Simulation summary

HSE predicts that CuInSTe(010) in Cc (12.4 Å thin film) has a calculated band gap Eg of 1.60 eV.

AM05 gives Sc₂InAl₂N₅ in Imm2 a calculated band gap Eg of 1.27 eV.

HSE gives ScHfIr₂ in Immm a calculated band gap Eg of 0.00 eV.

TM predicts that TiWP₂(10-10) in P-3m1 (11.0 Å thin film) has a calculated band gap Eg of 0.00 eV.

HSE12s predicts that Sc₃SnS₂ in C2/m has a calculated band gap Eg of 0.00 eV.

HSE12 predicts that ordered GaP₀.₅As₀.₅(010) in P2₁/m (17.6 Å thin film) has a calculated band gap Eg of 1.38 eV. Experimentally, bulk GaP0.5As0.5 (alloy, F-43m) has a band gap of 2.0 eV (300 K).

r²SCAN predicts that Pt₃Pd₇(100) in C2/m (20.6 Å thin film) has a calculated band gap Eg of 0.00 eV.

r²SCAN gives a (100) film of KAuBr₃ (approximately 11 Å thick, indexed in the ordered unit cell, with I on the outermost Br sites) a calculated band gap Eg of 0.54 eV.